compound & space group & case & theory & remark & result & experiment \\
\hline
spinel Sn3N4 & Fd-3m & - & DFT-PBE & - & lowest ω$_{opt}$(Γ) (< 0 if imaginary) 99.94 cm⁻¹ & - \\
wurtzite aluminum arsenide & P6$_3$mc, hexagonal & - & PET-OMAD-S (machine-learned potential) & - & elastic constant C$_{44}$ 29.51 GPa & - \\
rocksalt hafnium mononitride & Fm$\bar{3}$m, cubic & - & DFT-PBE & - & electronic density of states near the Fermi level (within about 0.2 eV) 0.308 states/eV per atom; mean magnitude of the group velocity on the Fermi surface 10.74 10⁵ m/s; G$_{Hill}$ 162.6 GPa; VRH Young's modulus 406.2 GPa; elastic constant C$_{11}$ 584.8 GPa; elastic constant C$_{12}$ 112.2 GPa & shear modulus = 202 GPa (cubic), Young's modulus = 420 GPa (ceramic, 298 K, 5% porosity), C11 = 679 GPa (295 K, neutron scattering), C12 = 119 GPa (295 K, neutron scattering) \\
Ti2TaAg3 & P4/mmm & - & SevenNet-l3i5 (machine-learned potential) & - & heat of formation 0.17 eV per atom & - \\
alpha-CsCl & Pm-3m & -0.5% biaxial strain in the (111) plane & revPBE+D3 & - & computed lowest direct band-gap energy E$_{dir}$ 5.198 eV & unstrained CsCl (CsCl type, Pm-3m): band gap = 8.3 eV (mostly low-temperature values) \\
Sc2InGaO6 & R3 & - & DFT-PBE & - & heat of formation -2.58 eV per atom & - \\
ordered In$_{0.25}$Ga$_{0.75}$Se$_{0.75}$S$_{0.25}$ & P3m1, trigonal & +2% biaxial strain in the (0001) plane & r²SCAN+D3(BJ) & - & conduction-band effective mass 0.15 mₑ & - \\
In$_3$P$_2$As & Imm2, orthorhombic & +1.5% uniaxial strain along [100] & DFT-HSE06 & - & computed lowest direct band-gap energy E$_{dir}$ 0.762 eV & - \\
Ti$_6$O & P$\bar{3}$1m, trigonal & - & WC & - & heat of formation -0.89 eV per atom & - \\
Cs$_2$PtC$_2$ & P$\bar{3}$m1, trigonal & - & DFT-PBEsol & - & conduction-band effective mass 0.34 mₑ & - \\
Sr$_3$HfZr$_2$O$_9$ & Cmmm, orthorhombic & - & DFT (LDA) & - & conduction-band effective mass 0.48 mₑ & - \\
Zn$_6$S$_3$Se$_2$Te & P3m1, trigonal & - & MACE-MPA-0 (machine-learned potential) & - & B$_0$ 57 GPa & - \\
niggliite (PtSn) & - & -1.5% uniaxial strain along [0001], other dimensions held & DFT-r2SCAN & - & avg. NN distance r$_{NN}$ 2.723 Å; shortest Sn–X distance (X in the first shell) 2.746 Å; longest Sn–neighbour distance in the first coordination sphere 2.746 Å & - \\
RuNiGeSi & Pm & -3% biaxial strain in the (001) plane, other dimensions held & DFT-PBE & - & E$_{strained}$ − E$_{unstrained}$ 34.13 meV per atom; half-trace of the in-plane stress tensor (compression negative) -14.27 GPa & - \\
Li$_2$MgSb & P6$_3$/mmc, hexagonal & - & PW91 & - & volume per atom 22.9 Å^3/atom & - \\
MnFePt & P3m1 & - & DFT (LDA) & not the ground state & net magnetic moment μ 1.93 μB/atom & - \\
WMoTe4 & C2/m & +1.6% uniaxial strain along [001] & rev-vdW-DF2 & - & longest Mo–neighbour distance in the first coordination sphere 2.747 Å; mean lateral strain ε$_{lat}$ -0.322 % & - \\
GeHfO4 & Cmmm & - & DFT (LDA) & - & conduction-band effective mass 0.34 mₑ & - \\
Ag$_2$PbAsI & P3m1, trigonal & +1.5% biaxial strain in the (0001) plane & DFT-PBEsol & - & lowest ω$_{opt}$(Γ) (< 0 if imaginary) 21.72 cm⁻¹ & - \\
VNiI$_2$F & C2/m, monoclinic & - & DFT-PBEsol & - & net magnetic moment μ 0.00 μB/atom & - \\
Fe3Ni2 & P4/mmm & -2.4% biaxial strain in the (001) plane & EAM (force field) & - & E$_{strained}$ − E$_{unstrained}$ 4.912 meV per atom; half-trace of the in-plane stress tensor (compression negative) -3.469 GPa & - \\
HfSiC$_2$ & P3m1, trigonal & -1% uniaxial strain along [0001] & HSE06@PBE & - & computed lowest direct band-gap energy E$_{dir}$ 2.236 eV & - \\
MgS$_2$ & R$\bar{3}$m, rhombohedral & - & B3LYP & - & computed bandgap 2.46 eV & - \\
AuAlPt2F12 & P-1 & - & optB88-vdW & doubtful & hole effective mass (harmonic mean over directions) 4.638 mₑ & - \\
Pb$_2$SnS$_2$Se & I4mm, tetragonal & +1.5% uniaxial strain along [100], other dimensions held & DFT-PBEsol & - & computed bandgap 0.00 eV & - \\
CdP & Pbca, orthorhombic & - & HSE06@PBE & - & computed lowest direct band-gap energy E$_{dir}$ 1.164 eV & - \\
PdAuAg$_6$ & P4/mmm, tetragonal & -1% uniaxial strain along [001] & DFT-PBEsol & - & volume per atom 16.3 Å^3/atom & - \\
Nb$_4$P$_2$O & P$\bar{6}$m2, hexagonal & - & optB88-vdW & - & volume per atom 16.0 Å^3/atom & - \\
Au$_3$TaS$_2$Te$_2$ & Cmm2, orthorhombic & -1.6% biaxial strain in the (010) plane & DFT (LDA) & - & conduction-band effective mass 0.25 mₑ & - \\
CuSbOS & R3m, rhombohedral & at 2 GPa & DFT-PBE & - & lowest ω$_{opt}$(Γ) (< 0 if imaginary) 64.69 cm⁻¹; ⟨ε$_∞$⟩ 10.68; directionally averaged long-wavelength refractive index 3.268 & - \\
CoNi$_2$Cu$_2$ & R3m, rhombohedral & -1.5% biaxial strain in the (0001) plane & DFT-PBEsol & - & strain perpendicular to the (0001) plane 0.953 % & - \\
Cu$_4$AuAgSn$_4$ & Pm, monoclinic & - & SevenNet-l3i5 (machine-learned potential) & without LO-TO splitting & ω$_{max}$(Γ) 180 cm⁻¹ & - \\